PBEsol gives AlB₂N₃ (No. 119) (under biaxial strain of -0.8% in the (001) plane) (remark: doubtful) a direction-averaged hole mass m_h (harmonic mean) of 0.777 m_0.
PBEsol gives NaCl-type MgSe ([110] axis strained uniaxially by -1.5%) a direction-averaged hole mass m_h (harmonic mean) of 0.342 m_0, a G_VRH of 45.36 GPa, an E_VRH of 111.1 GPa, an E_strain of 1.619 meV/atom and a stress along the uniaxial loading direction (positive for tension) of -1.725 GPa.
PBEsol predicts that TaSiC2 (R3m) has a K_0 of 209 GPa.
PBEsol gives NbGeSb (No. 129) a ρ of 8.516 g/cm3, a mean nearest-neighbor separation of 2.735 Å, a lattice parameter a of 3.698 Å, a c-axis length of 8.194 Å and a mean bond length between the Nb site and its 9 nearest neighbours of 2.820 Å.
PBE predicts that cubic BaSnO3 (Pm-3m) has a G_VRH of 90.22 GPa, an E_VRH of 222.1 GPa, a stiffness matrix element C11 of 258.5 GPa, a stiffness matrix element C12 of 77.34 GPa and a stiffness matrix element C44 of 89.99 GPa. As measured, it has a shear modulus of 99.9 GPa (cubic, ceramic) and a Young's modulus of 244 GPa (cubic, ceramic).
LDA gives 9R Li (No. 166) (shear strain of +2.25% between the [11-20] and [0001] directions) an average DOS within approximately ±0.2 eV of the Fermi level of 0.488 states/eV per atom, a Fermi velocity averaged over the Fermi surface of 7.610 10⁵ m/s, a direction-averaged Drude plasma frequency of 6.626 eV, a direction-averaged resistivity scaling figure of merit (ρ_0λ) of 9.216 10⁻¹⁶ Ω m², an E_strain of 0.221 meV/atom and a shear stress component of 0.151 GPa. Experiment gives unstrained Li (Im-3m) a plasma energy of 6.4 eV (Drude fit to optical data).
MS2 predicts that zinc-blende BP (F-43m) (-1% uniaxial strain along [110]) has a calculated E_g^dir of 4.056 eV. Experiment gives BP (F-43m) a smallest direct gap of 4.25 eV (film, photo- and electroreflectance).
PET-OMAD-S (machine-learned potential) predicts that calcite-type CdCO₃ has a G_VRH of 35.62 GPa, an E_VRH of 95.54 GPa, a stiffness matrix element C11 of 186.0 GPa, a stiffness matrix element C12 of 97.01 GPa, a stiffness matrix element C13 of 75.87 GPa and a stiffness matrix element C33 of 98.83 GPa.
PBEsol predicts that HfSnSe₄ (No. 82) has a calculated electronic band gap of 0.85 eV.
PET-OMAD-S (machine-learned potential) gives Cu₃AlIn₂O₆ (No. 12) a G_VRH of 53.76 GPa, an E_VRH of 143.7 GPa, a Γ-point frequency of the computational cell's topmost phonon branch of 689.1 cm^-1, a mixing enthalpy with respect to R-3m CuAlO₂ and R-3m CuInO₂ of 24.90 meV/atom, a Poisson's ratio (Hill) of 0.337 and an isotropic aggregate V_P of 5.979 km/s.
r2SCAN predicts that TaNb₃ (No. 123) has a mean atomic volume of 18.0 A^3/atom.
PBEsol predicts that Hf2CuAl (P4/mmm) has an average DOS within approximately ±0.2 eV of the Fermi level of 0.617 states/eV per atom, a Fermi velocity averaged over the Fermi surface of 3.907 10⁵ m/s, a G_VRH of 56.27 GPa, an E_VRH of 147.0 GPa, a stiffness matrix element C11 of 179.1 GPa and a stiffness matrix element C12 of 90.73 GPa.
LAK predicts that CuAu-ordered GaAlN₂ has a direction-averaged hole mass m_h (harmonic mean) of 0.561 m_0.
PET-OMat-S (machine-learned potential) gives TaMoN (No. 156) an E_f of -0.49 eV atom⁻¹.
GW (G0W0 from PBE) gives InGaN₂ (No. 160) a calculated electronic band gap of 0.83 eV. In the lab, In0.5Ga0.5N (alloy, wurtzite, P63mc) shows a band gap of 1.75 eV (film, 295 K, optical absorption).
PW91 gives cubic Mg₂Si ([001] axis strained uniaxially by +3%) an E_strain of 6.374 meV/atom and a stress along the uniaxial loading direction (positive for tension) of 3.161 GPa.